DFT results

| Crystal | Symmetry | System | Theory | Result | experimental value |
|---|---|---|---|---|---|
| Mg3Zn2S3Se2 | R3m | -0.75% uniaxial strain along [1-100] | PBEsol | lattice constant a 3.976 Å; lattice constant c 48.95 Å; density 3.384 g/cm³; mean distance to the nearest neighbour 2.392 Å; shortest distance from Mg to its first shell of neighbours 2.433 Å; longest distance from Mg to its first shell of neighbours 2.580 Å | - |
| orthorhombic LaScO3 | - | +2.4% [010] uniaxial strain | r²SCAN | lattice constant a 5.760 Å; lattice constant b 8.291 Å; lattice constant c 5.640 Å; density 5.718 g/cm³; mean distance to the nearest neighbour 2.161 Å; shortest distance from Sc to its first shell of neighbours 2.089 Å | LaScO3 (Pnma): a = 5.794, b = 8.095, c = 5.678 Å (295 K, on the paper's own axes); unstrained LaScO3 (perovskite, Pnma): density = 5.786 g/cm³ (from unit-cell volume) |